Simulation summary

crystal, symmetry, case, theory, result, experimental value
SnGe3, P3m1, -, PBEsol, lattice constant a 4.168 Å; lattice constant c 13.67 Å; density 5.436 g/cm³; mean distance to the nearest neighbour 2.524 Å; shortest distance from Ge to its first shell of neighbours 2.465 Å; longest distance from Ge to its first shell of neighbours 2.659 Å, -
Na₃As, #194, -, PBEsol, lattice constant a 5.045 Å; lattice constant c 8.987 Å; density 2.412 g/cm³; mean distance to the nearest neighbour 2.940 Å, "a = 5.09, c = 8.98 Å (Na3As type), density = 2.328 g/cm³ (hexagonal)"
VCoSi, F-43m, -, PBE, lattice constant a 5.417 Å; density 5.765 g/cm³; mean distance to the nearest neighbour 2.346 Å; shortest distance from Co to its first shell of neighbours 2.346 Å; longest distance from Co to its first shell of neighbours 2.346 Å, -
CdTe, -, -, PBE, lattice constant a 6.628 Å; density 5.474 g/cm³; mean distance to the nearest neighbour 2.870 Å, "a = 6.477 Å (sphalerite, 298 K), density = 5.8 g/cm³ (approximate, rounded value)"
K₂MnC₂O₆, #43, -, PBE+U, lattice constant a 11.99 Å; lattice constant b 17.81 Å; lattice constant c 6.737 Å, -
YSc2AlN4, Cm, +1% biaxial strain in the (001) plane, PBEsol, lattice constant a 10.62 Å; lattice constant b 3.196 Å; lattice constant c 5.503 Å; density 4.723 g/cm³; mean distance to the nearest neighbour 2.191 Å; shortest distance from Sc to its first shell of neighbours 2.160 Å, -
CoCu, #194, -0.8% uniaxial strain parallel to [11̄00], PBEsol, lattice constant a 2.443 Å; lattice constant c 8.338 Å; density 9.381 g/cm³; mean distance to the nearest neighbour 2.443 Å; shortest distance from Co to its first shell of neighbours 2.443 Å; longest distance from Co to its first shell of neighbours 2.522 Å, -
HfTaFe₄, #186, -, PBE, lattice constant a 4.887 Å; lattice constant c 7.958 Å; density 11.76 g/cm³; mean distance to the nearest neighbour 2.568 Å, -
TiMoS₃Se, #156, -0.5% uniaxial strain parallel to [112̄0], PBE+D3(BJ), lattice constant a 3.248 Å; lattice constant c 12.08 Å; density 4.813 g/cm³; mean distance to the nearest neighbour 2.426 Å; shortest distance from Se to its first shell of neighbours 2.544 Å; longest distance from Se to its first shell of neighbours 2.545 Å, -
NaSr4V3O12, Im-3m, -, PBE+U, lattice constant a 7.918 Å, -
InAlPSb, #160, "(0001) biaxial strain, ε = -2.4%", PBEsol, lattice constant a 4.112 Å; lattice constant c 21.41 Å; density 4.678 g/cm³; mean distance to the nearest neighbour 2.529 Å; shortest distance from In to its first shell of neighbours 2.540 Å; longest distance from In to its first shell of neighbours 2.706 Å, -
elpasolite Cs₂LiLaCl₆, -, at 1 GPa, PBE, lattice constant a 10.67 Å; density 3.410 g/cm³; mean distance to the nearest neighbour 2.833 Å; shortest distance from La to its first shell of neighbours 2.763 Å; longest distance from La to its first shell of neighbours 2.763 Å; change in volume -4.727 %, "Cs2LiLaCl6 (elpasolite (cubic K2NaAlF6 type), Fm-3m) at ambient pressure: a = 10.724 Å (powder X-ray diffraction); Cs2LiLaCl6 (elpasolite, Fm-3m): density = 3.3 g/cm³ (single crystal, Ce-doped)"
TbMn₂FeAl₉, #12, -, PBE, lattice constant a 4.986 Å; lattice constant b 12.56 Å; lattice constant c 6.728 Å; β of the conventional cell 111.0 °, -
HfZr₃Se₈, #115, at 0.5 GPa, LDA, lattice constant a 4.541 Å; lattice constant c 13.10 Å; density 6.663 g/cm³; mean distance to the nearest neighbour 2.645 Å; shortest distance from Hf to its first shell of neighbours 2.637 Å; longest distance from Hf to its first shell of neighbours 2.967 Å, -
NaAgNb₂O₆, #146, at 2 GPa, PBEsol, lattice constant a 5.465 Å; lattice constant c 13.69 Å; density 5.808 g/cm³; mean distance to the nearest neighbour 1.991 Å, -
ScPb₂TaO₆, #38, "(001) biaxial strain, ε = -2%", PBE, lattice constant a 8.007 Å; lattice constant b 5.730 Å; lattice constant c 6.047 Å; density 8.813 g/cm³; mean distance to the nearest neighbour 2.048 Å; shortest distance from Pb to its first shell of neighbours 2.440 Å, -
In₄PAs₃, #160, at 4 GPa, PBEsol, lattice constant a 4.187 Å; lattice constant c 40.97 Å; density 5.728 g/cm³; mean distance to the nearest neighbour 2.551 Å; shortest distance from In to its first shell of neighbours 2.504 Å; longest distance from In to its first shell of neighbours 2.585 Å, -
ZnIn6GeN8, P3m1, -, PBE, lattice constant a 6.975 Å; lattice constant c 5.640 Å; density 6.561 g/cm³; mean distance to the nearest neighbour 2.035 Å, -
SnSi7C8, Cm, at 9 GPa, r2SCAN, lattice constant a 21.01 Å; lattice constant b 3.095 Å; lattice constant c 5.370 Å; density 4.048 g/cm³; mean distance to the nearest neighbour 1.869 Å; shortest distance from Sn to its first shell of neighbours 2.038 Å, -
HgZnSe2, P3m1, +1% biaxial strain in the (0001) plane, r2SCAN, lattice constant a 4.211 Å; lattice constant c 27.50 Å; density 6.669 g/cm³; mean distance to the nearest neighbour 2.529 Å; shortest distance from Zn to its first shell of neighbours 2.437 Å; longest distance from Zn to its first shell of neighbours 2.539 Å, -
Cd₂Zn₂S₃Se, #156, +1.5% uniaxial strain parallel to [0001], PBEsol, lattice constant a 3.974 Å; lattice constant c 13.37 Å; density 4.820 g/cm³; mean distance to the nearest neighbour 2.423 Å; shortest distance from Se to its first shell of neighbours 2.446 Å; longest distance from Se to its first shell of neighbours 2.458 Å, -
Sc4InN5, C2/m, -2% uniaxial strain along [100], PBEsol, lattice constant a 10.32 Å; lattice constant b 3.203 Å; lattice constant c 7.780 Å; density 5.366 g/cm³; mean distance to the nearest neighbour 2.199 Å; shortest distance from Sc to its first shell of neighbours 2.180 Å, -
SrGdO₂Br, #63, -, PBE+U, lattice constant a 5.881 Å; lattice constant b 13.24 Å; lattice constant c 5.800 Å, -
MnRhIn₂, #225, at 3 GPa, PBE, lattice constant a 6.491 Å; density 9.409 g/cm³; mean distance to the nearest neighbour 2.811 Å; mean distance from the In site to its 8 nearest neighbours 2.811 Å, -
SiGe, #119, -, r2SCAN, lattice constant a 3.927 Å; lattice constant c 16.62 Å; density 3.913 g/cm³; mean distance to the nearest neighbour 2.393 Å, -
ReRh, #123, +1% uniaxial strain parallel to [110], PBE, lattice constant a 2.702 Å; lattice constant c 3.951 Å; density 16.65 g/cm³; mean distance to the nearest neighbour 2.702 Å; shortest distance from Re to its first shell of neighbours 2.702 Å; longest distance from Re to its first shell of neighbours 2.758 Å, -
InBP₂, #160, "(0001) biaxial strain, ε = +1.2%", PBE, lattice constant a 3.727 Å; lattice constant c 18.83 Å; density 4.125 g/cm³; mean distance to the nearest neighbour 2.143 Å; shortest distance from P to its first shell of neighbours 1.940 Å; longest distance from P to its first shell of neighbours 2.234 Å, -
skutterudite LaRu₄P₁₂, -, -, r2SCAN, lattice constant a 8.078 Å; density 5.763 g/cm³; mean distance to the nearest neighbour 2.353 Å; shortest distance from P to its first shell of neighbours 2.286 Å; longest distance from P to its first shell of neighbours 2.363 Å, a = 8.056 Å
HfZrS4, P-3m1, at 2 GPa, PBE+D3(BJ), lattice constant a 3.584 Å; lattice constant c 11.14 Å; density 5.334 g/cm³; mean distance to the nearest neighbour 2.534 Å; shortest distance from S to its first shell of neighbours 2.528 Å; longest distance from S to its first shell of neighbours 2.541 Å, -
Ba₂BiTaO₆, #38, Amm2 symmetry before relaxation, PBEsol, lattice constant a 8.310 Å; lattice constant b 6.278 Å; lattice constant c 6.394 Å; density 7.572 g/cm³; mean distance to the nearest neighbour 2.149 Å; shortest distance from Bi to another atom 2.236 Å, -
KCo2In9, P6/mmm, -, PBE, lattice constant a 8.873 Å; lattice constant c 4.287 Å; density 6.762 g/cm³; mean distance to the nearest neighbour 2.821 Å; shortest distance from In to its first shell of neighbours 2.561 Å; longest distance from In to its first shell of neighbours 3.284 Å, "a = 8.791, c = 4.236 Å (293 K, diffraction)"
Sc₂CuSiN₄, #187, -, PBE, lattice constant a 3.387 Å; lattice constant c 9.477 Å; density 4.190 g/cm³; mean distance to the nearest neighbour 1.958 Å, -